First-principles data

Ta3Nb2Zn [P4/mmm] by DFT-r2SCAN -> mean density of states in a window of roughly ±0.2 eV centred on EF 0.916 states/eV per atom, direction-averaged Drude plasma frequency 5.450 eV, basal-plane Drude plasma energy ħω_p 6.155 eV, unscreened plasma frequency along c 3.652 eV, bulk resistivity × MFP, directional mean 8.060 10⁻¹⁶ Ω m², resistivity–mean free path product in the basal plane 6.338 10⁻¹⁶ Ω m²
Ta2CSb [P6_3/mmc] by mBEEF -> mean density of states in a window of roughly ±0.2 eV centred on EF 0.500 states/eV per atom
rock-salt ZrN by DFT-HSE06 -> mean density of states in a window of roughly ±0.2 eV centred on EF 0.284 states/eV per atom, Fermi velocity averaged over the Fermi surface 11.86 10⁵ m/s
Ni2In [Fd-3m] by HSE12s -> mean density of states in a window of roughly ±0.2 eV centred on EF 0.680 states/eV per atom
TiNb2N3 [Cm] by BEEF-vdW -> mean density of states in a window of roughly ±0.2 eV centred on EF 0.555 states/eV per atom
Sc2ZrN3 [Immm], -0.5% uniaxial strain along [010] by HSE12s -> mean density of states in a window of roughly ±0.2 eV centred on EF 0.158 states/eV per atom, strain energy 0.417 meV/atom, σ_uniaxial (tensile > 0) -2.351 GPa
CaTiPt2Sn [I-4m2] by DFT-PBEsol -> mean density of states in a window of roughly ±0.2 eV centred on EF 0.747 states/eV per atom, shear modulus (VRH average) 27.78 GPa, modulus of elasticity (Hill average) 77.33 GPa, elastic modulus C11 132.9 GPa, elastic modulus C12 99.80 GPa, elastic modulus C13 108.4 GPa
TaPd [P4/nmm], -1.5% biaxial strain in the (001) plane by DFT-HSE06 -> mean density of states in a window of roughly ±0.2 eV centred on EF 0.355 states/eV per atom, strain energy 7.337 meV/atom, avg. in-plane stress (+ = tension) -4.825 GPa
ZrRuC [P-62m] by LAK -> mean density of states in a window of roughly ±0.2 eV centred on EF 0.491 states/eV per atom
AuIn [I4_1/amd] by DFT (LDA) -> mean density of states in a window of roughly ±0.2 eV centred on EF 0.396 states/eV per atom, Fermi velocity averaged over the Fermi surface 10.11 10⁵ m/s
Pt2Cu [C2/c], on the lattice of Al2Cu by DFT-PBEsol -> mean density of states in a window of roughly ±0.2 eV centred on EF 1.252 states/eV per atom, direction-averaged Drude plasma frequency 4.460 eV, bulk resistivity × MFP, directional mean 7.961 10⁻¹⁶ Ω m²
Zr3MoSi2 [Fmm2] by r²SCAN+SOC -> mean density of states in a window of roughly ±0.2 eV centred on EF 0.601 states/eV per atom
CoSnO2 [P63/mmc] by LDA+SOC -> mean density of states in a window of roughly ±0.2 eV centred on EF 0.267 states/eV per atom
LiNi [R-3m], on the lattice of MgNi by SCAN -> mean density of states in a window of roughly ±0.2 eV centred on EF 0.406 states/eV per atom, electron spin polarization in an energy window around EF -32.28 %, largest local magnetic moment (spin contribution) 0.696 μ_B
Mg2YSi2 [I4/mmm] by MS1 -> mean density of states in a window of roughly ±0.2 eV centred on EF 0.422 states/eV per atom
NbNi2Si2 [P4/mbm] by DFT-PBEsol -> mean density of states in a window of roughly ±0.2 eV centred on EF 0.613 states/eV per atom, shear modulus (VRH average) 90.89 GPa, modulus of elasticity (Hill average) 238.0 GPa, elastic modulus C11 387.7 GPa, elastic modulus C12 140.2 GPa, elastic modulus C13 121.0 GPa
HfTi2 [P6/mmm] by r²SCAN+SOC -> mean density of states in a window of roughly ±0.2 eV centred on EF 0.772 states/eV per atom, Fermi velocity averaged over the Fermi surface 2.457 10⁵ m/s
In3GaP2Sb2 [R3m], +2.4% biaxial strain in the (0001) plane by DFT-PBEsol -> mean density of states in a window of roughly ±0.2 eV centred on EF 0.042 states/eV per atom, strain energy 11.02 meV/atom, avg. in-plane stress (+ = tension) 2.503 GPa
Mg6Pd2Cu [P-3m1] by HISS -> mean density of states in a window of roughly ±0.2 eV centred on EF 0.300 states/eV per atom
TiIn [P4/mmm], on the lattice of MnIn by DFT-PBEsol -> mean density of states in a window of roughly ±0.2 eV centred on EF 0.718 states/eV per atom, Fermi velocity averaged over the Fermi surface 3.954 10⁵ m/s
NiAs-type CrSe by BEEF-vdW (remark: not the ground state) -> mean density of states in a window of roughly ±0.2 eV centred on EF 0.395 states/eV per atom, Fermi velocity averaged over the Fermi surface 3.233 10⁵ m/s, electron spin polarization in an energy window around EF 88.95 %, largest local magnetic moment (spin contribution) 3.779 μ_B; vs measured: ordered moment 2.9 μB (powder, for Cr, in the basal plane, neutron diffraction)
1T-VS2 [P-3m1] by DFT-r2SCAN -> mean density of states in a window of roughly ±0.2 eV centred on EF 0.339 states/eV per atom, Fermi velocity averaged over the Fermi surface 1.532 10⁵ m/s, electron spin polarization in an energy window around EF 67.88 %, largest local magnetic moment (spin contribution) 1.089 μ_B
LuY2Cu [P4/mmm], on the lattice of LaY2Cu by DFT (LDA) (remark: doubtful: it relaxed to a cell whose proportions differ from the given one's by over 8%) -> mean density of states in a window of roughly ±0.2 eV centred on EF 1.416 states/eV per atom, Fermi velocity averaged over the Fermi surface 2.552 10⁵ m/s
Hf2Cr3Mn [R-3m] by DFT-PBEsol -> mean density of states in a window of roughly ±0.2 eV centred on EF 0.691 states/eV per atom
HfMoS3Te [P3m1] by rev-vdW-DF2 -> mean density of states in a window of roughly ±0.2 eV centred on EF 0.338 states/eV per atom
Ti2GaP [R-3m] by DFT-PBEsol -> mean density of states in a window of roughly ±0.2 eV centred on EF 0.576 states/eV per atom, Fermi velocity averaged over the Fermi surface 2.425 10⁵ m/s, shear modulus (VRH average) 42.24 GPa, modulus of elasticity (Hill average) 113.1 GPa, elastic modulus C11 181.6 GPa, elastic modulus C12 83.77 GPa
Ti4C2PS [P-6m2] by r²SCAN+SOC -> mean density of states in a window of roughly ±0.2 eV centred on EF 0.416 states/eV per atom
ZrNbC [P-62m] by DFT-HSE06 -> mean density of states in a window of roughly ±0.2 eV centred on EF 0.631 states/eV per atom
Y4Au3Li [P4/mmm], -1.2% biaxial strain in the (001) plane by DFT (LDA) -> mean density of states in a window of roughly ±0.2 eV centred on EF 0.723 states/eV per atom, strain energy 2.364 meV/atom, avg. in-plane stress (+ = tension) -1.446 GPa
HfZrRu2Sb2 [P-4m2], +1.2% uniaxial strain along [110] by vdW-DF3-opt1 -> mean density of states in a window of roughly ±0.2 eV centred on EF 1.319 states/eV per atom, strain energy 1.278 meV/atom, σ_uniaxial (tensile > 0) 1.739 GPa
Hf2InN [P6_3/mmc] by rev-vdW-DF2 -> mean density of states in a window of roughly ±0.2 eV centred on EF 0.360 states/eV per atom
Mo3AlGa2Sb3 [Fmm2], -2.4% biaxial strain in the (100) plane by r²SCAN-L -> mean density of states in a window of roughly ±0.2 eV centred on EF 0.113 states/eV per atom